Measurements on unstrained SnS2 (P-3m1) find a smallest direct gap of 2.88 eV (optical measurement).
Q: What does evGW0@r2SCAN give for 4H-SnS2 [P63mc] (+1.5% biaxial strain in the (0001) plane)?
A: The calculated minimum vertical band gap is 2.647 eV.

Q: What does PET-MAD-S 1.6 (machine-learned potential) give for Ti2BC [Amm2]?
A: The ΔHf is -0.8 eV per atom.

Q: What does hybrid DFT (HSE06) give for Zn3Al [R-3m] (biaxial ε∥ = +3%, (0001) plane) (remark: doubtful: differences from other cells or methods may come from unequal k-meshes, smearings or other settings)?
A: The E_strained − E_unstrained is 12.41 meV/atom and the mean in-plane normal stress in the tension-positive convention is 3.845 GPa.

Q: What does DFT (PBEsol) give for Ga2O3 [Pbcn] (biaxial ε∥ = +0.5%, (010) plane)?
A: The lowest zone-center optical phonon frequency (negative if imaginary) is 134.0 cm-1.

Q: What does DFT (r2SCAN) give for AlMgTlCl6 [P312] (remark: doubtful)?
A: The hole effective mass (harmonic mean over directions) is 0.759 mₑ.

Task: estimate the PET-OMat-S (machine-learned potential) result for TiNb2MoN4 [P3m1].
Answer: atomic volume 11 Å3/atom

Q: What does hybrid DFT (HSE06) give for Ti2Ta4C3 [P31m] (remark: without LO-TO splitting)?
A: The highest phonon wavenumber at q = 0 (without LO–TO splitting) is 704 cm-1.

Measurements on Ga2ZnO4 (Fd-3m) find an electronic permittivity of 3.78 (single crystal, infrared ellipsometry) and a refractive index of 1.948 (spinel, single crystal, at 600 nm, ellipsometry).
Task: estimate the DFT (r2SCAN) result for spinel Ga2ZnO4.
Answer: mean clamped-ion dielectric constant 3.845, static refractive index n(0) averaged over directions 1.961 and optical anisotropy Δn (ne − no) 0.000

Task: estimate the HSE06+D3(BJ) result for CdSb2S4 [C2/m].
Answer: calculated energy gap 1.7 eV

Q: What does DFT (PBEsol) give for Al2In2AsSb3 [C2]?
A: The ΔHf is -0.1 eV per atom.

Q: What does hybrid DFT (HSE06) give for Cu2CdGeSTe3 [Cm]?
A: The calculated minimum vertical band gap is 0.838 eV and the hole effective mass (harmonic mean over directions) is 0.226 mₑ.

Q: What does DFT (PBEsol) give for Ag8Cu [I4/mmm]?
A: The atomic volume is 16 Å3/atom.

Task: estimate the HSE06+BSE result for ordered CaS0.5Te0.5 [R3m].
Answer: binding energy of the lowest Q = 0 exciton 0.388 eV and energy of the first bright exciton 2.615 eV

Q: What does DFT (PBEsol) give for ZnCN2 [I-4m2]?
A: The electron effective mass m* is 0.67 mₑ.

Task: estimate the PET-MAD-S 1.6+D3(BJ) (machine-learned potential) result for GaAlSb2 [P21/m].
Answer: ΔHf -0.1 eV per atom

Q: What does hybrid DFT (HSE06) give for Ba2RuRhPb2 [P-4m2]?
A: The ΔHf is -0.3 eV per atom.